monoclinic copper germanium sulfide by vdW-DF3-opt2 -> longitudinal sound speed 5.23 km/s, transverse acoustic velocity 2.72 km/s, θ$_{Debye}$ 339 K [experiment: longitudinal speed of sound 5.66 km/s (298 K, ultrasonic), Debye temperature 254 K (300 K)]
Tl$_2$CeP$_2$S$_7$ in P2$_1$/c by optB86b-vdW -> net spin moment 0.1 μ_B/atom
anatase titanium dioxide in I4$_1$/amd by HSE06+D3 -> calculated lowest direct bandgap 4.07 eV [experiment: smallest direct gap 3.5 eV (anatase)]
WOCl4 in I4 by rVV10 -> volume per atom 23 Å³/atom [experiment: volume 23.94 Å³/atom (diffraction)]
ZrSiO4 in I41/amd by HSE -> bulk modulus B$_0$ 228 GPa [experiment: bulk modulus 225 GPa (zircon)]
wulfenite (lead molybdate), based on the r²SCAN-rVV10 crystal structure by r²SCAN (remark: of the electrons alone, at long wavelengths) -> RI 2.24, birefringence Δn 0.0939 [experiment: refractive index 2.38 (scheelite type, single crystal, at 633 nm), size of the birefringence 0.121 (wulfenite, at 589 nm, uniaxial negative)]
potassium triniobate in Cmcm by GGA-PBE -> heat of formation -2.6 eV atom⁻¹
otavite (cadmium carbonate) in R-3c by GGA-PBEsol -> calculated lowest direct bandgap 3.72 eV